Computed values

[r²SCAN] monoclinic NbWV2O8 (Cm), N atom occupying an O lattice site (N_O) (site 4 of 8), 1 of 24 replaced: lattice constant a = 12.37 angstrom, length of lattice vector b = 3.877 angstrom, c lattice constant = 6.585 angstrom, average distance from the impurity site to the 4 nearest atoms = 2.015 angstrom, relative change in mean atomic volume = -0.516 %
[r²SCAN] Au5Sn (R32): lattice constant a = 5.156 angstrom, c lattice constant = 14.38 angstrom; vs expt.: a = 5.092, c = 14.333 Å (diffraction)
[r²SCAN] monoclinic Sn5Ge2Si5 (Pm), Ga atom occupying a Sn lattice site (Ga_Sn) (next to 1 Ge and 3 Sn), 1 of 10 replaced: lattice constant a = 7.243 angstrom, length of lattice vector b = 4.140 angstrom, c lattice constant = 10.36 angstrom, average distance from the impurity site to the 4 nearest atoms = 2.543 angstrom, relative change in mean atomic volume = -2.187 %
[r²SCAN] monoclinic La6PtSe5 (C2/m): lattice constant a = 7.514 angstrom, length of lattice vector b = 12.96 angstrom, c lattice constant = 7.491 angstrom, density = 6.878 g/cc, avg. NN distance rNN = 3.015 angstrom, conventional unit cell angle β = 109.6 °
[r²SCAN] A15 Nb3Al (Pm-3n), Ag substituting for Al, 1 in 8: lattice constant a = 5.190 angstrom, average distance from the impurity site to the 12 nearest atoms = 2.945 angstrom, relative change in mean atomic volume = 0.409 %
[r²SCAN] rhombohedral ordered In0.5Al0.5N (R3m), C atom occupying a N lattice site (C_N) (next to 1 Al and 3 In), 1 of 16 replaced: lattice constant a = 3.299 angstrom, c lattice constant = 33.12 angstrom, average distance from the impurity site to the 4 nearest atoms = 2.068 angstrom, relative change in mean atomic volume = 0.582 %
[GGA-PBEsol] tetragonal DyOCl (P4/nmm): lattice constant a = 3.861 angstrom, c lattice constant = 6.590 angstrom, density = 7.231 g/cc, avg. NN distance rNN = 2.496 angstrom, average nearest-neighbor distance around Dy (CN = 4) = 2.236 angstrom; vs expt.: a = 3.911 Å (PbFCl type)
[r²SCAN] V3Co (Pm-3n), Cu substituting for Co, 1 in 8: lattice constant a = 4.623 angstrom, average distance from the impurity site to the 12 nearest atoms = 2.612 angstrom, relative change in mean atomic volume = 0.506 %